At the PBE level, cubic NiAu<sub>2</sub>Sn intermetallic in F-43m, No. 216 shows a volume of 17.5 Å³/atom.
According to PW91, orthorhombic sodium iron fluoride NaFeF<sub>3</sub> in Cmcm, No. 63 (FM ordering) (remark: doubtful: it includes the strain energy of another functional's geometry) has a formation energy of -2.43 eV/atom.
At the SevenNet-l3i5 (machine-learned potential) level, Co3O4 in Fd-3m (-0.75% biaxial strain in the (111) plane) (remark: not the ground state) shows a volume of 9.6 Å³/atom. In the lab, unstrained Co3O4 (Fd-3m) shows a volume of 9.43 Å³/atom (301 K, diffraction).
At the revPBE level, cubic manganese zinc nitride Mn<sub>3</sub>ZnN in Pm-3m, No. 221 (keeping the Ni<sub>3</sub>ZnN lattice) shows a net magnetic moment of 0.88 μB/atom.